Q: What does PET-OMAD-S (machine-learned potential) give for rocksalt PbS?
A: The volume is 25.7 Å³/atom.
In the lab, PbS (Fm-3m) shows a volume of 26.15 Å³/atom (diffraction).

Task: estimate the DFT-PBEsol result for MnCuO$_{2}$ (P$\bar{1}$, no. 2).
Answer: lattice constant a 2.845 Å, lattice constant b 3.083 Å, lattice constant c 5.871 Å, density 5.595 g/cm³, mean distance to the nearest neighbour 1.844 Å and shortest distance from O to its first shell of neighbours 1.824 Å
Experimentally, it has a = 2.88 Å (2 K, neutron powder diffraction, on the paper's own axes). Experimentally, MnCuO2 (crednerite, C2/m) has a density of 5.46 g/cm³ (calculated from X-ray cell).

Task: estimate the PET-OMat-S (machine-learned potential) result for 2H-SiC (P63mc) (+0.75% biaxial strain in the (0001) plane).
Answer: volume 10.6 Å³/atom
When unstrained SiC (P63mc) is measured, the volume is 10.34 Å³/atom (diffraction).

Q: What does PBE+D3 give for SnO$_{2}$ (Fddd, no. 70) (remark: doubtful)?
A: The hole mass (harmonic mean over directions) is 3.328 m_e.

Q: What does PET-OMAD-S (machine-learned potential) give for ordered Ge$_{0.1}$Si$_{0.9}$ (R3m, no. 160)?
A: The volume is 20.3 Å³/atom.

Q: What does DFT-r2SCAN give for Ni$_{3}$PtSi$_{4}$ (Amm2, no. 38)?
A: The density of states within about 0.2 eV of the Fermi level is 0.247 states/eV per atom.

Task: estimate the vdW-DF-C09 result for Cs2SiCl2F4 (I4/mmm) (+1% biaxial strain in the (110) plane).
Answer: hole mass (harmonic mean over directions) 1.832 m_e, energy relative to the unstrained cell 0.438 meV/atom and mean in-plane stress, positive in tension 0.323 GPa

Q: What does DFT-r2SCAN give for hexagonal diamond Sn?
A: The lowest optical phonon at the zone centre (negative if imaginary) is 30.87 cm⁻¹.